Computed values

Crystal & Space group & Theory & Volume per atom [Å³/atom] & observed \\
\hline
TiGeO₄ & I4₁md & r2SCAN meta-GGA & 9.9 & - \\
CsWO₃(OH) & P2₁/c & DFT (PBEsol) & 14.5 & - \\
L12 YIn₃ & - & r2SCAN meta-GGA & 24.6 & volume 24.33 Å³/atom (diffraction) \\
CsBSe₂ & P-6 & r²SCAN+rVV10 & 39.4 & - \\
Ho₇In & Fm-3m & r2SCAN meta-GGA & 29.9 & - \\
Rb3Nb3O6(BO3)2 & P31m & DFT (PBEsol) & 13.5 & - \\
BaMgTa₂O₆ & R3 & r2SCAN meta-GGA & 12.7 & - \\
CsTlO₂ & C2/c & r2SCAN meta-GGA & 23.6 & - \\
BaCdS2 & Pnma & r2SCAN meta-GGA & 27.3 & volume 26.38 Å³/atom (diffraction) \\
KVOF₄ & P2₁/c & r²SCAN+rVV10 & 13.8 & volume 14.67 Å³/atom (diffraction) \\
MgCdS₂ & P3m1 & HSE06 hybrid DFT & 24.1 & - \\
B2 MgHg & - & DFT (PBE) & 21.5 & volume 20.35 Å³/atom (diffraction) \\
LiZrAlSi₂ & P3m1 & r2SCAN meta-GGA & 18.1 & - \\
Rb₂PdH₂ & Fdd2 & r2SCAN meta-GGA & 27.4 & - \\
KZrS₂ & P6₃/mmc & DFT (PBE) & 22.5 & - \\
La₃MgO & Pm-3m & r2SCAN meta-GGA & 26.9 & - \\
Ti2W4Tc & Cmmm & r2SCAN meta-GGA & 15.5 & - \\
Pb₃Sb₂ & R-3m & r²SCAN+rVV10 & 32.5 & - \\
CuAuBr4 & I-4 & r²SCAN+rVV10 & 28.6 & - \\
Ir₂ZnAl & Fm-3m & r2SCAN meta-GGA & 13.4 & - \\
thallium antimony sulfide & P-1 & r2SCAN meta-GGA & 29.4 & - \\
NbO₂(ClO₂) & Pnc2 & r²SCAN+rVV10 & 14.7 & - \\
MgHgP₂S₆ & R3 & r²SCAN+rVV10 & 21.4 & - \\
iron monoboride & P-6m2 & r2SCAN meta-GGA & 8.0 & FeB (Pnma): volume 8.23 Å³/atom (300 K, diffraction) \\